DFT results

formula; space group; system; measured; functional; remark; result
hexagonal YPdAl; P-62m; -; -; LDA; -; density of states within about 0.2 eV of the Fermi energy 0.703 states/eV per atom
La2BiTiO6; P4/mmm; at a pressure of 8 GPa; -; PBE; doubtful; density of states within about 0.2 eV of the Fermi energy 0.543 states/eV per atom
Ta3V2N5; Amm2; -; -; r2SCAN; -; density of states within about 0.2 eV of the Fermi energy 0.069 states/eV per atom
Sr2CaO3; P-3m1; (0001) in-plane biaxial strain of +2.4%; -; PBEsol; without LO-TO splitting; top zone-centre optical mode 445 cm^-1
ordered InGa0.5Al0.5O3; Cm; (001) in-plane biaxial strain of +3%; -; PBEsol; -; "harmonic average of the effective mass of holes over crystal directions 2.646 m0; E(ε) − E(0) 13.12 meV atom⁻¹; ⟨σ_∥⟩ (tension positive) 5.893 GPa"
L12 Pt3In; -; -; -; r2SCAN; -; wavenumber of the lowest-lying optical phonon at the Brillouin zone centre (negative if imaginary) 98.67 cm^-1
Ta3C2; P63/mmc; -; -; MACE-MPA-0 (machine-learned potential); doubtful: the cell is unstable against strain in DFT; "elastic stiffness coefficient c11 408.5 GPa; elastic stiffness coefficient c12 109.0 GPa; elastic stiffness coefficient c13 155.6 GPa; elastic stiffness coefficient c33 451.9 GPa; elastic stiffness coefficient c44 -750.1 GPa"
ScPtSb; F-43m; on the lattice of YPtSb; -; PBEsol; doubtful: the gap is so narrow that the bands may be crossed or inverted; calculated band gap 0.11 eV
cadmium metastannate; C2/m; -; -; PBEsol; -; volume 13.7 Å³ per atom
Ga2Al3Sb2As3; Cm; -; -; PBE; -; effective mass of electrons 0.05 m0
ordered Zr0.5Ti0.5O2; P-4m2; -; Zr0.5Ti0.5O2 (alloy, Pbcn): band gap = 3.65 eV (diffuse reflectance at room temperature); PBEsol0; -; calculated minimum vertical band gap 4.728 eV
CsCl-type ruthenium monosilicide; Pm-3m; -; -; SCAN; -; density of states within about 0.2 eV of the Fermi energy 0.111 states/eV per atom
GeBiSbSe4; Cm; -; -; PBE0@PBE; -; calculated band gap 0.75 eV
AuCu2Sn3; Cm; (001) in-plane biaxial strain of +0.75%; -; r2SCAN; -; "distance from Cu to its farthest first-shell neighbor 2.871 angstrom; strain perpendicular to the (001) plane -0.741 %"
In2AlP2As; Cm; -; -; PET-MAD-S 1.6+D3(BJ) (machine-learned potential); -; wavenumber of the lowest-lying optical phonon at the Brillouin zone centre (negative if imaginary) 64.83 cm^-1
GeSi2O6; C2; -1.6% [001] uniaxial strain; -; rigid-ion Morse (force field); -; volume 13.6 Å³ per atom
θ-tantalum nitride; -; -; volume = 10.78 Å³/atom (diffraction); PBEsol; -; volume 10.6 Å³ per atom
Fe14CoNi; Cmmm; (001) in-plane biaxial strain of -1.5%; -; MACE-MPA-0 (machine-learned potential); -; volume 11.6 Å³ per atom
PbHgSSe; Pmm2; -; -; LDA; -; "density of states within about 0.2 eV of the Fermi energy 0.172 states/eV per atom; mean carrier speed at the Fermi energy 6.040 10⁵ m/s"
Co2SiO4; Fd-3m; +1% biaxial strain in the (001) plane; -; BLYP; -; net magnetic moment μ 0.86 μ_B/atom
CoRu; R-3m; -; -; r²SCAN+rVV10; not the ground state; net magnetic moment μ 1.16 μ_B/atom
TlAl2CSb; P4mm; -; -; rev-vdW-DF2; -; "volumetric mass density 5.771 g/cm³; average nearest-neighbour interatomic distance 2.300 angstrom; a-axis lattice constant 3.774 angstrom; c 7.921 angstrom; mean bond length between the Sb site and its 4 nearest neighbours 2.798 angstrom"
Mg3SeTe2; P3m1; (0001) in-plane biaxial strain of -1%; -; PBEsol; -; volume 30.5 Å³ per atom
ordered Ta0.2Nb0.8P; P-6m2; -; -; PET-OMat-S (machine-learned potential); -; "G_H 119.3 GPa; VRH Young's modulus 295.3 GPa; elastic stiffness coefficient c11 273.1 GPa; elastic stiffness coefficient c12 119.8 GPa; elastic stiffness coefficient c13 124.5 GPa; elastic stiffness coefficient c33 441.9 GPa"